With r²SCAN, we obtain for MgZrN2 (space group P3m1) an electron band mass of 0.84 mₑ.
With PBE0, we obtain for rutile-type ZrO2 (space group P42/mnm) a theoretical direct band gap of 6.047 eV. Experimentally, ZrO2 (monoclinic, P21/c) has a smallest direct gap of 5.3 eV (electron energy loss spectroscopy).
Calculations on IrSr$_{6}$O (space group P$\bar{3}$1m, No. 162) (-0.8% uniaxial deformation along [0001]) with HSE06 yield a mean atomic volume of 40.2 Å³/atom.
Calculations on Bi$_{2}$SbS$_{2}$ (space group C2/m, No. 12) with CHGNet 0.3.0 (machine-learned potential) yield a mean atomic volume of 29.6 Å³/atom.
With HSE06, we obtain for Co$_{2}$Nb$_{2}$SiGe (space group P$\bar{4}$m2, No. 115) (-1.2% uniaxial deformation along [001]) a cell length a of 3.972 Å, a unit cell dimension c of 5.533 Å, a ρ of 7.692 g/cc, a mean NN distance of 2.415 Å, a shortest Co–neighbor distance in the first coordination shell of 2.405 Å and a longest center-to-vertex distance in the Co coordination polyhedron of 2.435 Å.
With GGA-PBEsol, we obtain for YAsTe (space group Pnma, No. 62) a mean atomic volume of 24.1 Å³/atom.
With GGA-PBEsol, we obtain for IrN$_{2}$ (space group P2$_{1}$/c, No. 14) (-0.5% uniaxial deformation along [010]) an electron band mass of 1.40 mₑ.
Calculations on TaZrSTe$_{3}$ (space group P3m1, No. 156) with HSE06+D3(BJ) yield a bulk modulus of 46 GPa.